DFT results

1. NiTeSe4 (C2/m): r2SCAN+rVV10 average partial charge on nickel by Bader partitioning 0.54 e, average partial charge on tellurium by Bader partitioning 0.82 e, average partial charge on selenium by Bader partitioning -0.34 e
2. CaCu2AlS4 (I-42m): HSE calculated E_gap 0.00 eV
3. Ag6Zn3In (P21/m): r²SCAN number of 4d electrons per silver atom in filled states 9.8, occupied Ag 4d band center relative to the Fermi level -5.26 eV, number of 3d electrons per zinc atom in filled states 10, occupied Zn 3d band center relative to the Fermi level -7.83 eV, number of 5s electrons per indium atom in filled states 1.3, occupied In 5s band center relative to the Fermi level -5.90 eV
4. PtCuAu2 (P4mm): r²SCAN electronic density of states N(EF) with SO coupling 0.37 per eV per atom
5. La7Co2Ag2 (Imm2): r²SCAN number of 4d electrons per silver atom in filled states 9.7, occupied Ag 4d band center relative to the Fermi level -5.13 eV
6. Ba3S4I2 (C2/c): r2SCAN+rVV10 average partial charge on barium by Bader partitioning 1.49 e, average partial charge on sulfur by Bader partitioning -0.75 e, average partial charge on iodine by Bader partitioning -0.74 e
7. La3Ir2Ge3 (Cmcm): r²SCAN La 5d PDOS at EF (states/eV/La atom) 0.59, La 4f PDOS at EF (states/eV/La atom) 0.086, Ir 5d PDOS at EF (states/eV/Ir atom) 0.54, Ge 4s PDOS at EF (states/eV/Ge atom) 0.026, Ge 4p PDOS at EF (states/eV/Ge atom) 0.49
8. Ba8PtGa2 (C2/m): r2SCAN+rVV10 magnetic polarization J 0.011 T, spin polarization at the Fermi level -6 %
9. Ba3CoSb2O9 (P-3m1): HSE max. abs. magnetic moment per Co atom (within atomic spheres) 2.65 μ_B [measured: Ba3CoSb2O9 (6-layer polytype, P63/mmc): ordered moment = 1.35 μB (for Co, 2.3 K, powder neutron diffraction)]
10. Rh2TiIn (I4/mmm): r²SCAN perceptual lightness L* 77, a* (CIELAB colour) 3, CIELAB yellow-blue coordinate b* -4, CIELAB chroma C* 5
11. Mg2ZnCl6 (P-31m): r2SCAN+rVV10 shifted to the HSE06 gap static refractive index n(0) 1.76, high-frequency relative permittivity 3.09, RI at 589 nm 1.78, zero-frequency electronic birefringence Δn(0) 0.031, birefringence at 589 nm 0.033, Abbe number Vd 49
12. YRuSb (Pnma), 121Sb Mössbauer parameters: r²SCAN Sb isomer shift relative to InSb 2.47 mm/s, quadrupolar coupling constant at the Sb nucleus -2.44 mm/s, principal EFG component Vzz at the Sb site 5.57 ×10²¹ V/m², asymmetry parameter η of the Sb EFG tensor 0.27